Computed values

At the GGA-PBEsol level, monoclinic gold indium telluride AuInTe4 (C2/m) ((001) plane strained biaxially by -1.5%) shows a volume per atom of 27 Å3/atom. At the GGA-PBEsol level, trigonal cesium lithium cadmium fluoride CsLiCdF6 (P312) shows a volume per atom of 18 Å3/atom. According to r²SCAN, cubic HfMnIrRh intermetallic (F-43m) has a volume per atom of 16 Å3/atom. At the r²SCAN level, rock-salt burnt lime shows a volume per atom of 14 Å3/atom. Experimentally, it has a volume of 13.91 Å³/atom (diffraction). At the HSEsol level, HfPtO4 (I41md) shows a volume per atom of 11 Å3/atom. At the GGA-PBEsol level, cubic Al3BN4 (P-43m) (at a pressure of 6 GPa) shows a volume per atom of 9 Å3/atom. At the HSE level, cubic HfNiBi intermetallic (F-43m) ((110) plane strained biaxially by -3%) shows a volume per atom of 19 Å3/atom. At the GGA-PBEsol level, tetragonal Ti2V2Ir intermetallic (I4/mmm) shows a volume per atom of 14 Å3/atom. According to optB88-vdW, NaHgSe (C2/m) has a volume per atom of 29 Å3/atom. At the DFT-LDA level, low cristobalite (silicon(IV) oxide) shows a volume per atom of 14 Å3/atom. Experiment gives it a volume of 14.27 Å³/atom (diffraction). According to HSE, tetragonal magnesium lanthanum gallium nitride MgLa2GaN (P4/mmm) has a volume per atom of 23 Å3/atom. According to r²SCAN, tetragonal sodium barium strontium antimonide Na2BaSrSb2 (P-4m2) has a volume per atom of 39 Å3/atom.